DFT results

Sn5S2Se4Te4 [P3m1]
functional: rev-vdW-DF2
mean atomic volume: 27.6 Å^3/atom

anti-ThCr2Si2-type Er2BiO2, at 2.5 gigapascals
functional: MACE-MPA-0 (machine-learned potential)
mean atomic volume: 19.8 Å^3/atom

Ag1 Pt5 Se1 [P4/mmm, No. 123]
functional: SevenNet-0 (machine-learned potential)
mean atomic volume: 16.8 Å^3/atom

Zr3TiO8 [I-42m], +1.6% biaxial strain in the (001) plane
functional: DFT-r2SCAN
mean atomic volume: 11.4 Å^3/atom

Ba2CoAgN [P4/mmm]
functional: DFT-PBEsol
mean atomic volume: 22.8 Å^3/atom

Au4 Ti1 [I4/m, No. 87], ε_[110] = +3%, uniaxial
functional: DFT-r2SCAN
mean atomic volume: 17.0 Å^3/atom

B2 LuZn [Pm-3m, No. 221], biaxial ε∥ = -2.4%, (001) plane
functional: PBEsol+D3(BJ)
mean atomic volume: 18.9 Å^3/atom
experiment: unstrained LuZn (Pm-3m): volume = 21.27 Å³/atom (diffraction)

Mo3 Pd5 [Pmm2, No. 25]
functional: DFT-HSE06
mean atomic volume: 15.1 Å^3/atom